Calculations on Ru2IrSi3 [P4/mmm] with DFT (PBEsol) yield an average volume per atom of 12.6 Å³ per atom. With DFT (PBEsol), we obtain for Sr2NbO4 [I4/mmm] (at 5 GPa) an average volume per atom of 13.9 Å³ per atom. Calculations on Nb2Co5Rh [I4/mmm] with DFT (r2SCAN) yield an average volume per atom of 12.2 Å³ per atom. With rVV10, we obtain for Au2SnInSb [P3m1] an average volume per atom of 26.3 Å³ per atom. With HSE12s, we obtain for ordered YGa1.5Al1.5 [Pmmm] an average volume per atom of 19.2 Å³ per atom. With PET-OMAD-S (machine-learned potential), we obtain for barium metaantimonate [P4/mmm] an average volume per atom of 14.2 Å³ per atom. Experimentally, BaSb2O6 (P-31m) has a volume of 15.59 Å³/atom (294 K, diffraction). With DFT (r2SCAN), we obtain for ordered Zr0.5Hf0.5Ru [P4/mmm] an average volume per atom of 17.1 Å³ per atom. Calculations on Nb2W3 [R-3m] with DFT (r2SCAN) yield an average volume per atom of 16.6 Å³ per atom.